Formula	Space group	System	Method	Remark	Highest zone-center phonon frequency [cm⁻¹]	experiment
RuNiAl2	P4/mmm, No. 123	(001) in-plane biaxial strain of +0.8%	PBEsol	without LO-TO splitting	397	-
AgIn	P4/mmm, No. 123	-	PBEsol	without LO-TO splitting	127	-
ordered Sc0.6Al0.2Ga0.2N	Imm2, No. 44	-	PBE	without LO-TO splitting	664	-
NaNbS2	P63/mmc, No. 194	(10-10) in-plane biaxial strain of +3%	PET-OMAD-S (machine-learned potential)	without LO-TO splitting	385	-
InAl2BP4	P3m1	+1.5% uniaxial strain along [0001]	r²SCAN	without LO-TO splitting	680	-
SnPtSe4	-	two-dimensional structure, uniaxial strain of -1.2% in the sheet plane, transverse to the shortest primitive vector	PET-OMAD-S+D3(BJ) (machine-learned potential)	without LO-TO splitting	238	-
TiAgAl2	Fm-3m, No. 225	-	PBE	without LO-TO splitting	279	-
BaSrTiSnO6	Pmm2	-	MACE-MPA-0 (machine-learned potential)	without LO-TO splitting	710	-
anatase TiO2	-	uniaxial strain ε = +1% along [001]	revPBE	without LO-TO splitting	599	unstrained TiO2 (anatase, I41/amd): highest zone-centre phonon 639 cm⁻¹ (powder, Raman)
GaInO3	P63/mmc, No. 194	-	PBE	without LO-TO splitting	624	-
KSc2TaO6	P4mm	-	MACE-MPA-0 (machine-learned potential)	without LO-TO splitting	759	-
ordered In0.5Al0.5As0.25Sb0.75	Pmm2, No. 25	+1.6% biaxial strain parallel to (100), zero out-of-plane strain	PBEsol	without LO-TO splitting	312	-